- GeSi$_{2}$N$_{4}$ (space group Pm, monoclinic): SevenNet-0+D3(BJ) (machine-learned potential) volume 11 Å³ per atom
- ordered Cd$_{0.5}$Hg$_{0.5}$Se (space group P$\bar{4}$m2, tetragonal): PBEsol volume 29 Å³ per atom
- CuAl2-type Zr$_{2}$Ni, -1.5% biaxial strain in the (100) plane: EAM (force field) volume 18 Å³ per atom [experiment: unstrained Zr2Ni (I4/mcm): volume 18.32 Å³/atom (diffraction)]
- tetragonal SrTiO$_{3}$: PET-OMAD-S (machine-learned potential) volume 12 Å³ per atom [experiment: volume 11.84 Å³/atom (diffraction)]
- MgZnSn2O6 (space group R3): PBEsol volume 11 Å³ per atom
- FeCoPdMn (space group Pmmm): PET-OMat-S (machine-learned potential) volume 13 Å³ per atom
- ZrSn3O8 (space group P3m1): PBE volume 30 Å³ per atom
- CaPdF$_{6}$ (space group R$\bar{3}$, rhombohedral), -2% biaxial strain in the (0001) plane: MACE-MPA-0 (machine-learned potential) volume 16 Å³ per atom [experiment: unstrained CaPdF6 (R-3): volume 14.18 Å³/atom (diffraction)]
- NaAlTe$_{2}$ (space group I4/mcm, tetragonal), -1% biaxial strain in the (001) plane: PET-OMAD-S (machine-learned potential) volume 28 Å³ per atom
- FeSbO$_{4}$ (space group Cmmm, orthorhombic), +2.4% uniaxial strain along [010]: PBEsol volume 11 Å³ per atom
- GeBi$_{3}$SbS$_{7}$ (space group P3m1, trigonal), -3% biaxial strain in the (0001) plane: rev-vdW-DF2 volume 24 Å³ per atom
- PdNiGe2 (space group Pmn21): MACE-MPA-0 (machine-learned potential) volume 15 Å³ per atom
- ZnGeN$_{2}$ (space group R3m, rhombohedral): PET-MAD-S 1.6 (machine-learned potential) volume 12 Å³ per atom [experiment: ZnGeN2 (Pna21): volume 11.40 Å³/atom (diffraction)]
- half-Heusler LiAuSb: rev-vdW-DF2 volume 22 Å³ per atom
- Sc2GaP3 (space group P-6m2): PBEsol volume 18 Å³ per atom
- tetragonal TlInSe$_{2}$: PBEsol volume 27 Å³ per atom [experiment: volume 27.90 Å³/atom (diffraction)]
- Sb$_{4}$GaVSe$_{10}$ (space group Cm, monoclinic): PBE volume 30 Å³ per atom
- ordered Ge$_{0.75}$Si$_{0.25}$O$_{2}$ (space group Immm, orthorhombic), -2.4% uniaxial strain along [100]: rigid-ion Morse (force field) volume 9 Å³ per atom
- MnFeNi6 (space group Cmmm), +1.5% biaxial strain in the (001) plane: MACE-MPA-0 (machine-learned potential) volume 11 Å³ per atom
- ordered Zr$_{0.5}$Ti$_{0.5}$Cu (space group P4mm, tetragonal), +0.5% biaxial strain in the (001) plane: EAM (force field) volume 15 Å³ per atom
- Ba$_{2}$CuO$_{2}$Te (space group P4/mmm, tetragonal), +1% uniaxial strain along [001]: PBE volume 23 Å³ per atom
- TiVGeSi$_{3}$ (space group C2, monoclinic), -2.4% uniaxial strain along [100]: SevenNet-l3i5 (machine-learned potential) volume 14 Å³ per atom
- ScLuIn$_{2}$O$_{6}$ (space group I$\bar{4}$2m, tetragonal): PBEsol volume 13 Å³ per atom
- Pb$_{3}$Si$_{5}$C$_{4}$Ge$_{4}$ (space group P3m1, trigonal), at 5 GPa: r²SCAN volume 18 Å³ per atom
- ordered Mg$_{0.5}$Zn$_{0.5}$O (space group R3m, rhombohedral), +0.5% biaxial strain in the (0001) plane: rigid-ion Morse (force field) volume 12 Å³ per atom
- ordered W$_{0.5}$Mo$_{0.5}$Te$_{2}$ (space group P$\bar{6}$m2, hexagonal), +1.5% biaxial strain in the (0001) plane: LDA volume 25 Å³ per atom
- Y$_{2}$Sc$_{4}$InN$_{7}$ (space group Cm, monoclinic), -0.75% uniaxial strain along [100]: LDA volume 12 Å³ per atom
- In$_{3}$ScO$_{6}$ (space group R3, rhombohedral): PET-MAD-S 1.6 (machine-learned potential) volume 12 Å³ per atom
- Cu12Sn3Sb (space group Pmm2): PBE volume 15 Å³ per atom
- RuNbN$_{2}$ (space group P2/m, monoclinic): PET-OMat-S (machine-learned potential) volume 10 Å³ per atom
- P-AuBr, -1.2% biaxial strain in the (001) plane: PBE+D3(BJ) volume 27 Å³ per atom [experiment: unstrained AuBr (P42/ncm): volume 28.02 Å³/atom (diffraction)]
- CuIn$_{3}$As$_{2}$Se$_{2}$ (space group P$\bar{4}$m2, tetragonal), -1.5% uniaxial strain along [110]: PBEsol volume 26 Å³ per atom